{"formula": "LiTaO3", "sg": "R-3c", "experimental value": "LiTaO3 (R3c): volume = 10.56 Å³/atom (diffraction)", "xc": "r2SCAN", "volume per atom [Å³ per atom]": 10.6}
{"formula": "BaCd2", "sg": "Imma, orthorhombic", "xc": "HSE06", "volume per atom [Å³ per atom]": 32.7}
{"formula": "FeGaMnW", "sg": "P-43m, cubic", "xc": "PBEsol", "volume per atom [Å³ per atom]": 12.3}
{"formula": "Co2Cu2Pt", "sg": "R-3m, rhombohedral", "xc": "SevenNet-0 (machine-learned potential)", "volume per atom [Å³ per atom]": 12.5}
{"formula": "BaSrF2", "sg": "R-3m", "xc": "r2SCAN", "volume per atom [Å³ per atom]": 28.3}
{"formula": "Pt5Ta4", "sg": "I4/mmm, tetragonal", "xc": "r2SCAN", "volume per atom [Å³ per atom]": 16.3}
{"formula": "PtCo2CuRuAl5", "sg": "Cm", "case": "-3% uniaxial strain along [010]", "xc": "r2SCAN", "volume per atom [Å³ per atom]": 13.7}
{"formula": "Ge4Ni6SiSn", "sg": "P6/mmm, hexagonal", "xc": "MACE-MPA-0 (machine-learned potential)", "volume per atom [Å³ per atom]": 14.5}